Q: What does GW (G0W0@HSE06) give for TiNBr (space group R-3m) (ε_biax = +1.5% in the (0001) plane, all other strains zero)?
A: The theoretical min. direct gap is 2.653 eV.

Q: What does HSE06 give for Cs2PdBi2 (space group Cmcm)?
A: The theoretical min. direct gap is 1.298 eV.

Q: What does GFN1-xTB (tight binding) give for 21R-SiC (space group R3m)?
A: The theoretical min. direct gap is 2.970 eV.
Experiment gives SiC (cubic, F-43m) a smallest direct gap of 6.0 eV (300 K).

Q: What does B3LYP give for ScIn3Se4Te2 (space group Cm) (at the lattice parameters of ScSb3Se4Te2)?
A: The theoretical min. direct gap is 0.950 eV.

Q: What does HSE06 give for CaInAlSe4 (space group I-4) (biaxially strained by +1% in the (100) plane)?
A: The theoretical min. direct gap is 3.315 eV, the strain energy per atom is 0.625 meV per atom and the half-trace of the in-plane stress tensor (compression negative) is 0.359 GPa.

Q: What does revTPSS give for InScGe2O7 (space group C2)?
A: The theoretical min. direct gap is 3.147 eV.

Task: estimate the LDA (VWN) result for Na2LiCoH6 (space group Fm-3m).
Answer: theoretical min. direct gap 1.754 eV

Q: What does HSE06 give for Rb2TeBr2Cl2I2 (space group C2/m) (-4.5% strain along the [010] axis, no transverse cell relaxation)?
A: The theoretical min. direct gap is 2.729 eV, the directional harmonic mean hole mass ⟨1/mh*⟩⁻¹ is 1.168 m_0, the strain energy per atom is 3.909 meV per atom and the tension-positive uniaxial stress is -0.676 GPa.

Task: estimate the r2SCANh result for Cu4Hg2SnGeSe8 (space group Amm2).
Answer: theoretical min. direct gap 0.297 eV

Q: What does r2SCAN0 give for Mg2TiO4 (space group Imma) (biaxially strained by -2.4% in the (010) plane)?
A: The theoretical min. direct gap is 6.173 eV.

Q: What does PBE0 give for GeSc2S2Te2 (space group Imm2) (+1.5% uniaxial strain along [010], other dimensions held)?
A: The theoretical min. direct gap is 1.366 eV.

Q: What does HSE06 give for B4SbAsP2 (space group Pm)?
A: The theoretical min. direct gap is 1.275 eV and the directional harmonic mean hole mass ⟨1/mh*⟩⁻¹ is 0.323 m_0.

Q: What does PBE0@PBE give for BiAlB2O6 (space group C2) (+1.12% shear deformation between [100] and [010])?
A: The theoretical min. direct gap is 6.694 eV.

Task: estimate the r2SCAN+rVV10 result for RaPtCl6 (space group R-3m).
Answer: theoretical min. direct gap 1.766 eV

Task: estimate the HSE06+D3 result for C6H2Cl2O4 (space group P2_1/c) (ε_biax = +2% in the (001) plane, all other strains zero).
Answer: theoretical min. direct gap 2.130 eV, strain energy per atom 0.437 meV per atom and half-trace of the in-plane stress tensor (compression negative) 0.618 GPa

Q: What does r2SCAN give for Ga4PAsSb2 (space group Amm2) (pressure: 1.5 GPa)?
A: The theoretical min. direct gap is 0.410 eV.

Q: What does SG4 give for α-PbO (space group P4/nmm)?
A: The theoretical min. direct gap is 2.214 eV.
As measured, PbO (P4/nmm) has a smallest direct gap of 2.84 eV (300 K, optical absorption).

Task: estimate the TASK result for K2HfBr5I (space group I4mm).
Answer: theoretical min. direct gap 3.732 eV

Q: What does HSE06 give for HfSnPt2Se8 (space group P2/m)?
A: The theoretical min. direct gap is 1.389 eV.

Q: What does evGW@r2SCAN give for Ba3SrTaNbO9 (space group P3m1) (biaxially strained by +1% in the (0001) plane)?
A: The theoretical min. direct gap is 5.550 eV.

Q: What does r2SCAN give for CdPbO3 (space group R-3)?
A: The theoretical min. direct gap is 0.253 eV.

Q: What does HISS give for C18H12N2O2 (space group C2) (at 6 GPa)?
A: The theoretical min. direct gap is 3.713 eV.

Task: estimate the HSE06 result for PbAl2ZrO6 (space group R32).
Answer: theoretical min. direct gap 3.859 eV

Q: What does RS-DDH give for Li2MgCl4 (space group Cmmm) (at the lattice parameters of Li2MgBr4)?
A: The theoretical min. direct gap is 8.324 eV.